Calculated properties

## Al4TeSeS2 (P3m1, no. 156)
DFT (LDA) results
remark: doubtful: the gap is so narrow that the bands may be inverted
mean electron mass: 0.45 electron masses

## MgCd3O4 (Cm, no. 8)
DFT-r2SCAN results
energy of formation: -1.58 eV per atom

## delta-gallium selenide, +1.5% biaxial strain parallel to (0001)
PBE0@PBE results
computed band gap: 1.75 eV
experiment: GaSe (P63mc): band gap = 3.0 eV (film, 2 layers, 77 K, scanning tunnelling spectroscopy)

## TaMoCuAl5 (P4/mmm, no. 123)
DFT-PBEsol results
volume: 14.9 Å³ per atom

## NiPt (Pm-3m, no. 221)
LAK results
remark: doubtful: it includes the strain energy of another functional's geometry
energy of formation: 0.00 eV per atom
experiment: NiPt (P4/mmm): formation enthalpy = -19 kJ/mol (298 K, calorimetry)

## alpha-iron
DFT-r2SCAN results
elastic constant C12: 158.4 GPa
elastic constant C44: 99.66 GPa
largest spin moment on one atom: 2.714 μB
Poisson's ratio (Hill average): 0.338
longitudinal speed of sound in a polycrystal: 5.859 km/s
transverse speed of sound in a polycrystal: 2.901 km/s
experiment: C12 = 136 GPa (single crystal, 300 K), C44 = 116 GPa (bcc, 250 K), ordered moment = 2.2 μB (bcc, for Fe, 0 K, neutron diffraction), Poisson's ratio = 0.293 (293 K), longitudinal speed of sound = 5.85 km/s (plate (bulk) velocity), transverse speed of sound = 3.23 km/s (polycrystal, 293 K)

## Pt2GeSi (Pmn2_1, no. 31), -0.5% biaxial strain parallel to (010)
DFT-PBEsol results
density of states within about 0.2 eV of the Fermi level: 0.235 states/eV per atom
energy relative to the unstrained cell: 0.595 meV/atom
mean in-plane stress, positive in tension: -1.165 GPa

## Cs2PbGeI6 (Fm-3m, no. 225), under biaxial strain of +3% in the (001) plane, other dimensions fixed
DFT-PBEsol results
computed band gap: 0.88 eV

## Ti2MoAl (Fm-3m, no. 225)
DFT-PBEsol results
density of states within about 0.2 eV of the Fermi level: 0.708 states/eV per atom
mean Fermi velocity: 3.163 10⁵ m/s

## polar orthorhombic zirconia, under biaxial strain of -3.6% in the (100) plane, other dimensions fixed
DFT-PBE results
mean electron mass: 1.08 electron masses

## Mo3MnC3 (Cmcm, no. 63)
DFT-PBE results
net moment: 0.00 μB per atom

## SnSi3Ge4 (P-43m, no. 215), -2.25% biaxial strain parallel to (111)
B3PW91 results
computed band gap: 1.17 eV

## potassium fluoride (KF) (Fm-3m, no. 225), +0.8% biaxial strain parallel to (001)
DFT-r2SCAN results
density: 2.535 g/cm³
mean distance to the nearest neighbour: 2.651 Å
shortest distance from F to its first shell of neighbours: 2.651 Å
longest distance from F to its first shell of neighbours: 2.679 Å
strain normal to the (001) plane: -0.286 %
experiment: unstrained KF (cubic, Fm-3m): density = 2.48 g/cm³ (298 K)

## orthorhombic chromium vanadate (Cmcm, no. 63)
PET-OMat-S (machine-learned potential) results
volume: 12.3 Å³ per atom
experiment: volume = 11.38 Å³/atom (diffraction)

## In2GaAlP4 (R3m, no. 160), 2 GPa
DFT-r2SCAN results
volume: 22.4 Å³ per atom

## 15R-silicon carbide, -0.75% biaxial strain parallel to (0001)
DFT-PBEsol results
hole mass (harmonic mean over directions): 0.714 m_e
experiment: SiC (6H, P63mc): hole mass = 1 m_e (p-type, Hall measurements)

## GaAl2N3 (P-3m1, no. 164)
HSEsol results
computed smallest direct gap: 3.990 eV
experiment: GaAl2N3 (alloy, P63mc): band gap = 4.87 eV (film, optical transmittance and reflectance)

## LuLiH2F2 (R3m, no. 160)
optB88-vdW results
energy of formation: -2.15 eV per atom

## Ge2Pb3C3Sn2 (R3m, no. 160)
SevenNet-0 (machine-learned potential) results
energy of formation: 0.92 eV per atom

## AuCu3 (P-6m2, no. 187)
DFT-PBEsol results
lattice constant a: 2.703 Å
lattice constant c: 8.443 Å
density: 12.05 g/cm³
mean distance to the nearest neighbour: 2.557 Å

## Li2PbSbBi (P4mm, no. 99)
PET-OMAD-S (machine-learned potential) results
remark: without LO-TO splitting
top optical phonon: 357 cm⁻¹

## PbNi2O3 (Cmmm, no. 65), using the PbPd2O3 cell parameters
DFT-r2SCAN results
net moment: 0.49 μB per atom

## CuFeI4 (Cm, no. 8), -4.5% biaxial strain parallel to (001)
rev-vdW-DF2 results
volume: 28.3 Å³ per atom

## CdPbSe2 (P3m1, no. 156)
DFT-PBEsol results
remark: doubtful
hole mass (harmonic mean over directions): 0.601 m_e